trigonal strontium magnesium silver silicide SrMgAg₂Si₂ in #164; hybrid DFT (HSE06); formation energy from the elements -0.2 eV per atom
monoclinic Sc₂Si₂S₇ in #12; DFT (r2SCAN); formation energy from the elements -1.2 eV per atom
trigonal Ga₂Al₄P₃As₃ in #156; PET-MAD-S 1.6 (machine-learned potential); formation energy from the elements -0.6 eV per atom
HfTaCu in P4/nmm; revTPSS (remark: doubtful: it includes the strain energy of another functional's geometry); formation energy from the elements 0.1 eV per atom
rhombohedral Al-La-Ag compound AlLaAg₂ in #166; DFT (PBEsol); formation energy from the elements -0.3 eV per atom
cubic V-Mo-Cr compound V₂MoCr in #225; MACE-MPA-0 (machine-learned potential); formation energy from the elements -0.1 eV per atom
tetragonal Ta-Zn-Bi compound TaZnBi in #139; PET-OMat-S (machine-learned potential); formation energy from the elements 0.1 eV per atom
cubic CdHe₂SnF₆ in #225; DFT (r2SCAN); formation energy from the elements -2.1 eV per atom
CuAu-ordered CuInS2 in P-4m2; PET-MAD-S 1.6+D3(BJ) (machine-learned potential); formation energy from the elements -0.7 eV per atom [measured: CuInS2 (I-42d): formation enthalpy = -221.7 kJ/mol]
hexagonal W-Ru-Ir compound W₂Ru₃Ir₃ in #187; DFT (PBEsol); formation energy from the elements -0.3 eV per atom
monoclinic ZnCd₃SSe₂Te in #8; DFT (r2SCAN); formation energy from the elements -0.7 eV per atom
hexagonal niobium(II) sulfide in #187; OFR2; formation energy from the elements -1.1 eV per atom
tetragonal titanium tin telluride TiSnTe in #129; DFT (r2SCAN); formation energy from the elements -0.4 eV per atom
tetragonal lanthanum zinc silicide LaZnSi in #109; SevenNet-l3i5 (machine-learned potential); formation energy from the elements -0.7 eV per atom
orthorhombic scandium indium nitride Sc₄InN₅ in #71; DFT (r2SCAN); formation energy from the elements -1.7 eV per atom
trigonal Ga₃BP₃Sb in #156; RPA@r²SCAN; formation energy from the elements -0.1 eV per atom
W8Al3B in P422; DFT (PBEsol); formation energy from the elements 0.1 eV per atom
tetragonal indium gallium arsenide In₅Ga₂As₇ in #119; DFT (r2SCAN); formation energy from the elements -0.4 eV per atom
BaSrPH in P63mc; LDA+SOC (remark: doubtful: it includes the strain energy of another functional's geometry); formation energy from the elements -0.9 eV per atom
LaAuPd2 in R3m; revTPSS (remark: doubtful: it includes the strain energy of another functional's geometry); formation energy from the elements -0.5 eV per atom
CoNi2Cu in P4/mmm; DFT-LDA (remark: doubtful: it includes the strain energy of another functional's geometry); formation energy from the elements 0.0 eV per atom
monoclinic Ca₂Ge₄As₃P in #6; SCAN+rVV10 (remark: doubtful: it includes the strain energy of another functional's geometry); formation energy from the elements -0.4 eV per atom
cubic Mg-Y-Pd-Cu compound MgYPdCu in #216; DFT (r2SCAN); formation energy from the elements -0.5 eV per atom
tetragonal sodium zinc aluminum sulfide NaZn₂AlS₄ in #121; TM (remark: doubtful: it includes the strain energy of another functional's geometry); formation energy from the elements -1.0 eV per atom
orthorhombic lutetium aluminum nitride LuAl₂N₃ in #44; SCAN+rVV10; formation energy from the elements -1.7 eV per atom
tetragonal Ga₂Se₂Te in #109; PET-OMAD-S (machine-learned potential); formation energy from the elements -0.5 eV per atom
orthorhombic InGa₃As₂Sb₂ in #38; r²SCAN+D4; formation energy from the elements -0.3 eV per atom
hexagonal molybdenum aluminum tin carbide Mo₄AlSnC₂ in #187; r²SCAN+SOC; formation energy from the elements -0.1 eV per atom
rhombohedral TiMo₂Si₂C₅ in #160; r²SCAN+SOC; formation energy from the elements 0.0 eV per atom
cubic magnesium fluorotitanate in #225; DFT (PBEsol); formation energy from the elements -3.5 eV per atom
monoclinic cesium cadmium arsenide CsCdAs in #12; DFT (PBEsol); formation energy from the elements -0.3 eV per atom
NaLi2V3O6 in Cm; r²SCAN+rVV10; formation energy from the elements -2.5 eV per atom